Calculated properties

Compound, Space group, Case, Functional, Remark, Result, experimental value
TaTe2, P63/mmc, "wavelength: 633, thickness: 10", DFT-r2SCAN, -, yellowness b* -4; chroma C* 4; share of sunlight that a flat surface absorbs 66 %; transmittance of daylight through a film 10 nm thick 49 %; width of the hyperbolic range of photon energy 0.00 eV; contrast of the reflectance between polarisations at 633 nm 5 points, -
Pd6Cu7, I4/mmm, -, "r2SCAN, with independent particles", -, film's extinction coefficient k at 365 nm 2.48; film's refractive index n at 365 nm 1.63, -
RbCO, I4/mmm, -, DFT-r2SCAN, -, static dielectric constant 6.3, -
MgZn3Te4, I-42m, -, DFT-HSE06, -, calculated least direct gap 2.35 eV; calculated band gap with spin-orbit coupling 2.05 eV; density 5.03 g/cm³; energy above competing phases 11 meV/atom, "MgZn3Te4 (alloy, F-43m): band gap = 2.4 eV (UV-vis-NIR transmittance)"
KSrBP2O8, Cc, (010) facet, DFT-r2SCAN, -, surface energy 0.72 J/m², -
Rb2Sn2S3, I213, -, r2SCAN+rVV10, -, volume 35.1 Å³ per atom, -
Cu2CdSiTe2S2, Fmm2, (100) surface, DFT-r2SCAN, -, surface energy 0.49 J/m², -
Li3Zn2SbO6, C2/m, (131) facet, DFT-r2SCAN, -, surface energy 0.93 J/m², -
HgAl2Te4, I-4, -, r2SCAN+rVV10, -, shear modulus 18 GPa; Young's modulus 47 GPa, -
ordered YSe0.2S0.8, I4/m, -, DFT-r2SCAN, -, density 5.00 g/cm³; energy above competing phases 14 meV/atom; cohesive energy 5.69 eV/atom; states at Fermi level 0.46 per eV per atom, -
β-BiAsO4, -, -, "Meep, on r2SCAN+rVV10 with the gap of HSE06", -, wire-grid extinction ratio at 365 nm 0.1 dB; wire-grid transmittance at 365 nm 96 %, -
BiZrRuO6, P312, temperature: 300, Boltzmann equation in the hybrid HSE06, -, "mean width of the phonons, as a share of their frequency, at 300 K by the Boltzmann equation in HSE06 6.10 %; share of the lattice thermal conductivity that is tunnelling between modes at 300 K by the Boltzmann equation in HSE06 32.09 %", -
K2Zn3O4, C2/c, -, DFT-r2SCAN, -, density 4.31 g/cm³; energy above competing phases -17 meV/atom; cohesive energy 3.53 eV/atom, -
CrSbO4, Cmmm, -, r2SCAN+U, -, largest atomic moment 2.44 μB; magnetisation 0.00 T; lead of parallel spins over the best other order -2 meV per magnetic atom, -
Cu2Mg(PO4)2, P-1, "temperature: 300, mass of: Mg, mass: 63.5", "Boltzmann equation in the hybrid HSE06, with Mg's mass set to 63.5", without scattering by spins, "mean lattice thermal conductivity at 300 K by the Boltzmann equation in HSE06, with one element's mass changed 2.54 W/(m K); lattice thermal conductivity in its best direction at 300 K by the Boltzmann equation in HSE06, with one element's mass changed 3.72 W/(m K); lattice thermal conductivity in its worst direction at 300 K by the Boltzmann equation in HSE06, with one element's mass changed 1.55 W/(m K); ratio of the best direction's lattice thermal conductivity to the worst's at 300 K by the Boltzmann equation in HSE06, with one element's mass changed 2.40; mean lattice thermal conductivity with one isotope of each element at 300 K by the Boltzmann equation in HSE06, with one element's mass changed 2.55 W/(m K); lattice thermal conductivity along a at 300 K by the Boltzmann equation in HSE06, with one element's mass changed 3.35 W/(m K)", -
Sr3W2O9, C2/c, -, DFT-HSE06, -, volume 13.0 Å³ per atom, -
Cu2ZnGeSe2S2, Pmn21, -, HSE06+D3, -, calculated band gap 1.67 eV, "Cu2ZnGeSe2S2 (alloy, I-4): band gap = 1.69 eV (film, external quantum efficiency edge)"
Li3V2(HPO4)2(PO4)2, P1, -, r2SCAN+U, the magnetic order is undecided, magnetic moment 0.11 μB per atom, -
NbWSe4, Pmmn, -, "r2SCAN, for the best-conducting or the mean polarisation", above a zero of ε1 at 0.87 eV that is too damped to count, energy of the lowest plasmon for the best-conducting or the mean polarisation 21.40 eV, -
defect chalcopyrite CdIn2Te4, I-4, -, HSEsol, -, formation energy -0.47 eV per atom, -
Ba2MnO3, C2/c, -, r2SCAN+U, -, free path beyond which half of the heat is carried at 300 K by the Boltzmann equation in r2SCAN+U 29.7 nm; share of the heat-carrying phonons' scattering that is by four-phonon collisions at 300 K by the Boltzmann equation in r2SCAN+U 7.0 %, -
Tm10Pb4C3, I4/mmm, -, DFT-r2SCAN, -, formation energy -0.75 eV per atom, -
Y3Sc2Al3O12, Ia-3d, -, DFT-r2SCAN, -, magnetic moment 0.00 μB per atom, -
AlSb3O6, Cmc21, -, r2SCANh, -, volume 15.7 Å³ per atom, -
defect chalcopyrite CdIn2Se4, I-4, -, r2SCAN+rVV10, -, density 5.46 g/cm³; energy above competing phases -25 meV/atom; cohesive energy 3.20 eV/atom, density = 5.54 g/cm³ (β)
RbK2Ag3P2, R-3m, -, strained cells' stresses (r2SCAN+rVV10), -, "longitudinal modulus, as AMSET was given it 51 GPa", -
K2SiAs2, Ibam, (110) facet, r2SCAN+rVV10, -, surface energy 0.33 J/m², -
SrMgPt, Pnma, -, DFT-r2SCAN, -, volume 24.0 Å³ per atom, -
α-Ti, -, -, G0W0 from r2SCAN, -, lifetime of electrons at 2 eV by G0W0 2.67 fs; inelastic mean free path of electrons at 2 eV by G0W0 0.9 nm; inelastic mean free path of electrons at 5 eV by G0W0 0.5 nm; lifetime of holes at 2 eV by G0W0 2.8 fs; inelastic mean free path of holes at 2 eV by G0W0 0.8 nm, -
TiWTc2, Fm-3m, -, DFT-r2SCAN, -, bulk modulus 276 GPa, -
RhAs, Pnma, -, DFT-r2SCAN, -, formation energy -0.52 eV per atom, -
Cs2NaInBi2, Ibam, -, r2SCAN+rVV10, -, shear modulus 8 GPa; Young's modulus 20 GPa, -